First-principles data

With PET-OMAD-S (machine-learned potential), we obtain for Ga2Te5 in #87 (-1.2% uniaxial strain parallel to [001]) a volume per atom of 29.7 Å^3/atom. Experimentally, VO2 (P42/mnm) has a volume of 9.77 Å³/atom (diffraction). With DFT-PBEsol, we obtain for rutile VO2 a volume per atom of 9.6 Å^3/atom. With DFT-PBEsol, we obtain for ordered Na2AgBr2.5Cl0.5 in #65 a volume per atom of 24.2 Å^3/atom. Calculations on Co2Fe3 in #12 ((001) in-plane biaxial strain of -2.4%) with N12 yield a volume per atom of 10.7 Å^3/atom. Calculations on V2Pd in #129 (at a pressure of 2 GPa) with DFT-PBEsol yield a volume per atom of 13.4 Å^3/atom. With DFT-r2SCAN, we obtain for Rb2TlI3 in Immm (+1.5% biaxial strain in the (001) plane) a volume per atom of 49.1 Å^3/atom. Measurements on Rb2WCl6 (Fm-3m) find a volume of 27.42 Å³/atom (293 K, diffraction). With r2SCAN+SOC, we obtain for vacancy-ordered double perovskite Rb2WCl6 in Fm-3m a volume per atom of 27.7 Å^3/atom. With DFT-r2SCAN, we obtain for SrCa5Se6 in #12 a volume per atom of 26.9 Å^3/atom. With DFT-HSE06, we obtain for InGa2BN4 in R3m a volume per atom of 11.0 Å^3/atom. With SevenNet-l3i5 (machine-learned potential), we obtain for YSc2GaN in #123 a volume per atom of 18.7 Å^3/atom. With DFT-HSE06, we obtain for VCo3Zn2 in #123 a volume per atom of 11.4 Å^3/atom. Calculations on ordered Cd0.5Hg0.5Te in #31 with DFT-PBEsol yield a volume per atom of 36.4 Å^3/atom. With rVV10, we obtain for SbI3Br2Cl6 in #2 (at a pressure of 3 GPa) a volume per atom of 27.8 Å^3/atom. In the lab, unstrained VRu (Pm-3m) shows a volume of 13.37 Å³/atom (diffraction). With HISS, we obtain for B2 VRu in #221 ((111) in-plane biaxial strain of -1%) a volume per atom of 13.1 Å^3/atom. Calculations on ordered InSe0.75S0.25 in #160 (at a pressure of 1 GPa) with PET-MAD-S 1.6+D3(BJ) (machine-learned potential) yield a volume per atom of 27.6 Å^3/atom. With MACE-MPA-0 (machine-learned potential), we obtain for FeAuF6 in R-3 a volume per atom of 15.3 Å^3/atom. When CaAg2Ge2 (I4/mmm) is measured, the volume is 20.49 Å³/atom (diffraction). Calculations on CaAg2Ge2 in #139 with PET-MAD-S 1.6 (machine-learned potential) yield a volume per atom of 20.4 Å^3/atom. With DFT (LDA), we obtain for MgSe2 in R-3m a volume per atom of 24.5 Å^3/atom. Calculations on TlSe-type InGaTe2 in I4/mcm with vdW-DF-cx yield a volume per atom of 28.8 Å^3/atom. Calculations on Cs2SbO3F in #107 with SevenNet-0 (machine-learned potential) yield a volume per atom of 20.4 Å^3/atom. With DFT-r2SCAN, we obtain for ScGeNO2 in #74 a volume per atom of 10.0 Å^3/atom. Calculations on MgZn2S3 in #156 (at a pressure of 1 GPa) with PBEsol+D3 yield a volume per atom of 19.5 Å^3/atom. With DFT-HSE06, we obtain for CsHSe in #11 a volume per atom of 35.1 Å^3/atom. Calculations on HfCoNiIn in #119 with DFT-r2SCAN yield a volume per atom of 15.3 Å^3/atom. With GFN1-xTB (tight binding), we obtain for ordered Ge0.125Si0.875 in #8 a volume per atom of 22.3 Å^3/atom. Calculations on W2VC2Si in #8 with DFT-PBEsol yield a volume per atom of 11.3 Å^3/atom. Calculations on CuGa2AsS2 in #119 with PET-MAD-S 1.6 (machine-learned potential) yield a volume per atom of 20.1 Å^3/atom. Calculations on ScNiGe in #186 with DFT-PBEsol yield a volume per atom of 15.2 Å^3/atom. With DFT-PBEsol, we obtain for SrCa2SSe2 in #71 a volume per atom of 25.7 Å^3/atom. With PET-MAD-S 1.6 (machine-learned potential), we obtain for SrMgZnAgSi2 in #8 a volume per atom of 20.6 Å^3/atom. With optB88-vdW, we obtain for Al2Ga2PAs3 in Pmm2 a volume per atom of 23.4 Å^3/atom. Calculations on CuPdAs in #129 with HISS yield a volume per atom of 14.8 Å^3/atom.